Calculated properties

LiS₈ (No. 8), at 3 GPa by PET-MAD-S 1.6 (machine-learned potential) -> atomic volume 20.5 Å3/atom
cubic TaN by r²SCAN (remark: without LO-TO splitting) -> maximum zone-center phonon frequency (no LO-TO splitting) 382 cm⁻¹
Tl₂GeBr₃Cl₂I (No. 8) by GGA-PBEsol -> mean distance d_avg of the 12 nearest atoms from the Tl site 3.624 Å
cubic perovskite SnPbO₃ by PET-OMAD-S (machine-learned potential) -> atomic volume 13.5 Å3/atom; vs experiment: SnPbO3 (Fd-3m): volume = 15.39 Å³/atom (diffraction)
Zn₆SSe₄Te (No. 156) by MACE-MPA-0 (machine-learned potential) -> elastic modulus C44 20.35 GPa, Poisson's ratio (Voigt–Reuss–Hill average) 0.311, longitudinal wave velocity of the polycrystalline aggregate 4.191 km s⁻¹, transverse elastic wave velocity in the polycrystal 2.197 km s⁻¹, Debye temperature from elastic constants 253.2 K
SnZn₂Co₃ (No. 164) by r²SCAN -> formation enthalpy 0.09 eV/atom
Ta₂HfSiC₄ (No. 156) by r²SCAN-L -> atomic volume 13.7 Å3/atom
C₄H₄TlI₃N₂ (No. 2) by optB88-vdW -> calculated Eg 1.80 eV